PET-MAD-S 1.6 (machine-learned potential) predicts that WC-type TaAs has an atomic volume of 17 Å^3/atom.

rev-vdW-DF2 gives Sn3Si3C4Ge2 (P3m1) (-3% strain applied along the [1-100] axis) an atomic volume of 16 Å^3/atom.

DFT-PBE gives 3C-SiC (F-43m) (+2% uniaxial strain along [001]) an atomic volume of 11 Å^3/atom. When unstrained SiC (F-43m) is measured, the volume is 10.35 Å³/atom (diffraction).

rev-vdW-DF2 predicts that TiS2 (P6_3mc) has an atomic volume of 19 Å^3/atom. Measurements on TiS2 (C2/m) find a volume of 39.12 Å³/atom (diffraction).